tetragonal Al$_{4}$SbSe$_{3}$ (I4/mmm) / r2SCAN+SOC / formation energy per atom: -0.37 eV/atom
tetragonal Pd$_{6}$NiBi (P4/mmm), -1% strain applied along the [001] axis / PET-OMat-S (machine-learned potential) / strain energy E$_{s}$: 0.265 meV/atom / uniaxial normal stress (compression negative): -0.528 GPa
scheelite-type ZrGeO$_{4}$, -1% biaxial strain parallel to (001) / r2SCAN / theoretical band-gap energy: 4.63 eV
tetragonal NbRu$_{5}$CoAl$_{5}$ (I-4m2) / HSE06 / D(E) averaged from about 0.4 eV below to about 0.4 eV above E$_{F}$: 0.331 states/eV per atom
rhombohedral Hg$_{2}$Zn$_{3}$SSe$_{4}$ (R3m) / MACE-MPA-0 (machine-learned potential) / frequency of the lowest Γ-point optical mode (negative values denote imaginary frequencies): 20.78 cm^-1
triclinic C$_{22}$H$_{10}$Cl$_{4}$N$_{2}$ (P-1), at a pressure of 1.5 GPa / LDA / conduction-band effective mass: 1.77 m₀
rhombohedral Ca$_{2}$Ni$_{6}$SnC (R-3m) / MACE-MPA-0 (machine-learned potential) / elastic constant C$_{44}$: 54.63 GPa / ν$_{VRH}$: 0.295 / polycrystalline longitudinal sound velocity: 5.016 km s⁻¹ / transverse wave speed c$_{T}$ in a polycrystalline solid: 2.705 km s⁻¹ / Debye characteristic temperature from elastic data: 362.1 K
orthorhombic TaP (Cmcm), -2% biaxial strain parallel to (001) / PBEsol / D(E) averaged from about 0.2 eV below to about 0.2 eV above E$_{F}$: 0.396 states/eV per atom / Fermi velocity averaged over the Fermi surface: 4.565 10⁵ m/s / strain energy E$_{s}$: 19.28 meV/atom / direction-averaged in-plane stress σ$_{ip}$ (positive for tension): -11.04 GPa
cubic PuPt$_{2}$ (Fd-3m) / rev-vdW-DF2 (remark: doubtful: it includes the strain energy of another functional's geometry) / formation energy per atom: -0.94 eV/atom; vs experimental value: formation enthalpy = -190 kJ/mol, or -0.656 eV/atom (298 K, Knudsen effusion mass spectrometry)
Nb2MoO8 (Cmm2), +2% biaxial strain in the (001) plane / MGGAC / m$_{h}$* (harmonic average over directions): 2.465 m₀
hexagonal NbSiC$_{2}$ (P6$_{3}$mc) / r2SCAN / D(E) averaged from about 0.2 eV below to about 0.2 eV above E$_{F}$: 0.384 states/eV per atom
rhombohedral Cd$_{3}$Hg$_{4}$Se$_{2}$Te$_{5}$ (R3m) / r2SCAN / formation energy per atom: -0.38 eV/atom
Sn7S6Se (R-3) / PET-MAD-S 1.6 (machine-learned potential) / elastic constant C$_{44}$: 34.07 GPa / ν$_{VRH}$: 0.201 / polycrystalline longitudinal sound velocity: 3.526 km s⁻¹ / transverse wave speed c$_{T}$ in a polycrystalline solid: 2.156 km s⁻¹ / Debye characteristic temperature from elastic data: 241.6 K
triclinic C$_{3}$H$_{6}$N$_{8}$ (P-1) / HISS / theoretical direct gap E$_{g}$,dir: 5.878 eV
Ti5Cu4Al (P4/mmm) / MACE-MPA-0 (machine-learned potential) / average volume per atom: 14.8 Å³/atom
ilmenite-type NiTiO$_{3}$, -1% strain applied along the [0001] axis / r2SCAN / average volume per atom: 10.0 Å³/atom; vs experimental value: unstrained NiTiO3 (R-3): volume = 10.11 Å³/atom (diffraction)
monoclinic HfZrB (P2/m) / r2SCAN / formation energy per atom: -0.51 eV/atom
rhombohedral KInI$_{3}$ (R3) / PET-MAD-S 1.6+D3(BJ) (machine-learned potential) / formation energy per atom: -1.25 eV/atom
Fe2Co7Pt3 (Cm) / HSE12s / D(E) averaged from about 0.4 eV below to about 0.4 eV above E$_{F}$: 0.277 states/eV per atom / spin polarisation of the electronic states near the Fermi level: -28.10 % / largest local magnetic moment (spin contribution): 3.572 μ_B
tetragonal Cs$_{2}$Lu$_{2}$Bi$_{2}$S (I4/mmm), +2.4% strain applied along the [100] axis / PBEsol / D(E) averaged from about 0.2 eV below to about 0.2 eV above E$_{F}$: 0.292 states/eV per atom / strain energy E$_{s}$: 5.046 meV/atom / uniaxial normal stress (compression negative): 1.859 GPa
monoclinic AgCuGa$_{2}$Te$_{3}$Se (Pc) / PET-MAD-S 1.6+D3(BJ) (machine-learned potential) / formation energy per atom: -0.33 eV/atom
triclinic ordered Sn$_{0.375}$Ge$_{0.625}$Se (P1) / r2SCAN / conduction-band effective mass: 0.24 m₀
monoclinic AuCl$_{3}$ (P2$_{1}$/c), +0.75% biaxial strain parallel to (001) / GW (G0W0 from r2SCAN) / energy at which optical absorption first reaches 10 per micrometre: 3.530 eV / R at 589 nm: 13.67 % / refractive index at 589 nm: 2.173 / absorption index k at 589 nm: 0.000 / refractive index at 193 nm: 1.529 / absorption index k at 193 nm: 1.240
ErIrSi3 (I4mm) / MGGAC / total magnetic moment per atom: 0.53 μ_B/atom